First-principles data

Calculations on CsLiTeCl6 in P312 with hybrid DFT (HSE06) yield a calculated band gap of 3.9 eV. Calculations on In₂BNAs₂ in P3m1 with hybrid DFT (HSE06) yield a calculated band gap of 0.0 eV. Calculations on NiIn₅ in P4/mmm with PBEsol+DMFT yield a calculated band gap of 0.0 eV. Calculations on Mg3ZnO4 in C2/m (-1.5% biaxial strain in the (100) plane) with OFR2 yield a calculated band gap of 3.5 eV. With vdW-DF-cx, we obtain for MoLa₆O₁₂ in R-3 a calculated band gap of 2.5 eV. Calculations on wurtzite BP in P63mc with HISS yield a calculated band gap of 2.0 eV. In experiments on BP (zinc blende, F-43m), the band gap is 2.0 eV. Calculations on InTi2Mo in P4/mmm with PBEsol+DMFT yield a calculated band gap of 0.0 eV. With r2SCAN+rVV10, we obtain for InFe₂Ti₃ in P4/mmm a calculated band gap of 0.0 eV. With DFT (LDA), we obtain for MgScCu2 in P4/mmm a calculated band gap of 0.0 eV. With AM05, we obtain for MnPt (platinum manganese) in Pmma a calculated band gap of 0.0 eV. When MnPt (P4/mmm) is measured, the band gap is 0 eV (metallic, no gap). With DFT (r2SCAN), we obtain for ordered In₀.₂₅Ga₀.₅Al₀.₂₅P in P-4m2 (+1% isotropic strain within the (001) plane) a calculated band gap of 1.7 eV. Calculations on Au2HgSiS2Se2 in Fmm2 with HISS+SOC yield a calculated band gap of 0.8 eV. Calculations on ordered Sc₀.₅Ga₀.₅N in Cm with hybrid DFT (HSE06) yield a calculated band gap of 3.0 eV. With hybrid DFT (HSE06), we obtain for NiCuAg2 in C2/m (remark: doubtful: the cell isn't fully relaxed) a calculated band gap of 0.0 eV. With PBEsol+DMFT, we obtain for HfTa3Nb2Au2 in I4mm a calculated band gap of 0.0 eV. Calculations on NaHg2GaS4 in I-42m with BLYP yield a calculated band gap of 0.7 eV.